Computed values

1. tetragonal LaNi₂Ge₂ (1 0 0) surface (I4/mmm), 6.2 Å film: r2SCAN (remark: doubtful: it includes the strain energy of another functional's geometry) specific surface energy 1.40 J m⁻²
2. rhombohedral In₄AlP₃As₂ (112̄0) surface (R3m), 8.3 Å film: PBEsol CBM depth below vacuum 3.99 eV
3. monoclinic WMo₂S₃Se₃ (Cm): optB88-vdW directionally averaged hole effective mass (harmonic mean) 0.768 m0
4. monoclinic Bi₂Sb₂Se₃S₃ (Cm): PBE+D3(BJ) ΔEf -0.36 eV/atom
5. cubic Mg₃SbAsP₄ (P4̄3m): PET-MAD-S 1.6 (machine-learned potential) (remark: doubtful: the cell and its end members may not have kept one structure) mixing energy relative to Mg₃Sb₂P₄ and Mg₃As₂P₄ in the P4̄3m structure -23.02 meV per atom
6. trigonal Sn₂Si₄C₅Ge (P3m1): vdW-DF-cx DOS within ~0.4 eV of EF 0.128 states/eV per atom
7. trigonal Cd₂AsCl (112̄0) surface (P3m1), 9.0 Å film: PW91 IP 5.19 eV
8. monoclinic Pb₃Sn₂Se₂Te₃ (C2): PW91 computed energy band gap 0.00 eV
9. KBiS2 (R-3m), Sb substituting for S, 1 in 14: PBE cell length a 4.180 Å, length of lattice vector c 22.59 Å, average bond length at the dopant site (6 nearest neighbors) 3.195 Å, volumetric strain based on volume per atom 2.362 %
10. tetragonal LiSr₂CoN₂ (P4₂/mnm), neutral vacant cobalt site (Va_Co), 24-atom cell, from the pure elements: MACE-MPA-0 (machine-learned potential) formation enthalpy 1.35 eV
11. Cr3S4-type FeTi₂S₄ (0 0 1) surface (C2/m), 5.3 Å film: PBEsol magnetic moment 0.42 μ_B/atom
12. CoNi₃Si₄, film, in (100) orientation,, about 8 Å thick (on the ordered crystal's own axes): LDA DOS within ~0.2 eV of EF 0.475 states/eV per atom
13. trigonal PtSSe (P3m1): GFN1-xTB (tight binding) computed occupied-unoccupied gap 0.000 eV
14. trigonal SnGe₃ (112̄0) surface (P3m1), 8.3 Å film, hydrogen-capped: PBEsol+D3(BJ) CBM depth below vacuum 3.51 eV
15. Pd (Fm-3m): PET-MAD-S 1.6 (machine-learned potential) G_VRH 39.28 GPa, E_Hill 109.6 GPa, C11 199.1 GPa, C12 161.7 GPa, C44 64.26 GPa, Poisson's ratio (Voigt–Reuss–Hill average) 0.395 [expt.: shear modulus 43 GPa (polycrystal, 298 K, coarse-grained, ultrasonic), Young's modulus 112 GPa (fcc, 298 K), C11 227.1 GPa (single crystal, 300 K), C12 173 GPa (single crystal, 298 K), C44 71.37 GPa (single crystal, 293 K, ultrasonic), Poisson's ratio 0.39 (fcc)]
16. rhombohedral Ca₃Si₅Ge (R3): PBE ΔEf -0.37 eV/atom
17. monoclinic WMoSi₄ (1 0 0) surface (C2/m), 8.1 Å film: PBEsol DOS within ~0.2 eV of EF 0.537 states/eV per atom
18. orthorhombic RbKCu₂O₄ (Amm2): MACE-MPA-0+D3(BJ) (machine-learned potential) (remark: doubtful: it relaxed to a cell whose proportions differ from the given one's by over 8%) K0 39 GPa
19. Al₅GaSe₃S₃, atomically thin sheet: PBE+D3 alloy formation energy referenced to the corresponding Ga₂SeS and Al₂SeS sheets -4.796 meV per atom
20. orthorhombic CrOCl (chromium(III) oxide chloride) (Pmmn), atomically thin sheet, 2 layers: HSE06 maximum atom-resolved spin moment 2.909 μB
21. tetragonal MoWO₆ (P4mm), neutral vacant oxygen site (Va_O) (next to 1 Mo), 32-atom cell: PBE (remark: doubtful) total spin moment ms of the cell 0.444 μB, maximum atom-resolved spin moment 0.162 μB
22. cubic Ge (germanium) (Ia3̄), (1 1 0)-oriented surface, 10.0 Å film, hydrogen-capped: PBE (remark: doubtful) work function Φ 4.35 eV
23. Cr3Si (Pm-3n), neutral Si-on-Cr antisite, 32-atom cell: TPSS DOS within ~0.4 eV of EF 0.686 states/eV per atom
24. monoclinic TiMoIr₃Co₃ (Pm), ruthenium dopant on an iridium site (Ru_Ir) (site 1 of 3), 16.7% Ru: PBE cell length a 5.336 Å, unit cell dimension b 4.258 Å, length of lattice vector c 5.319 Å, average bond length at the dopant site (12 nearest neighbors) 2.648 Å, volumetric strain based on volume per atom -0.317 %